DFT results

According to r2SCAN, an As substitutional on Mg (As_Mg) in MgC2 [P4_2/mnm] (1 of 16 replaced) has a total spin magnetic moment of the cell of 1 Bohr magnetons and a highest spin moment of any atom of 0.337 Bohr magnetons.

According to PBEsol, GaAlLi2Te4 [I-4] has a V/N of 29.5 A^3/atom.

At the HSE12+SOC level, SnS [P4/m] shows a calculated width of the largest electronic gap close to E_F of 0.946 eV and a calculated occupied-unoccupied gap of 0.946 eV. In experiments on SnS (alpha-SnS, orthorhombic Pnma), the band gap is 1.05 eV.

According to SOGGA11, a Fe substitutional on Ti (Fe_Ti) (6-fold site) in epsilon-TiO (1 of 18 replaced) (remark: doubtful: it includes the strain energy of another functional's geometry) has a substitutional energy of 3.38 eV.

According to PBEsol, P substituting for Se (site 1 of 2) in LaIr4Se8 [R-3m] (1 in 16) has a mean density of states in a window of roughly ±0.4 eV centred on E_F of 0.301 states/eV per atom.

At the evGW@r2SCAN level, SnGe3SeTe3 [Pm] shows a calculated width of the largest electronic gap close to E_F of 0.472 eV and a calculated occupied-unoccupied gap of 0.472 eV.

According to PET-OMAD-S (machine-learned potential), a Pb substitutional on Cu (Pb_Cu) in AlInCu2S4 [I-42m] (1 of 8 replaced) has a substitutional energy of 1.58 eV.

According to optB88-vdW, an O substitutional on N (O_N) (next to 3 Nb and 3 V) in VNbHf2N4 [P3m1] (1 of 16 replaced) (remark: doubtful: it includes the strain energy of another functional's geometry) has a substitutional energy of -1.06 eV.

At the r2SCAN level, Ba2AgSn2 [C2/m] (remark: doubtful: this method may have relaxed the cell to another structure than the given one) shows a formation energy of -0.66 eV per atom.

At the optB86b-vdW level, the (110) surface of Al [I4/mmm] (4.0 Å film) (remark: doubtful: it includes the strain energy of another functional's geometry) shows a surface energy per unit area of 1.16 J m-2. When Al (fcc, Fm-3m) is measured, the mean surface energy is 1.1 J/m².

At the PBEsol level, a neutral Mn self-interstitial (Mn_i) in Au14MnGe [Amm2] (periodic cell with 32 atoms) shows a mean density of states in a window of roughly ±0.4 eV centred on E_F of 0.380 states/eV per atom, a spin polarisation in the vicinity of the Fermi level of -14.88 %, a total spin magnetic moment of the cell of 11.5 Bohr magnetons and a highest spin moment of any atom of 3.814 Bohr magnetons.

At the HSE06 level, ZrO2 [C2/m] shows a calculated bandgap energy of 5.73 eV. Measurements on ZrO2 (phase not stated) find a band gap of 5.8 eV (gate oxide).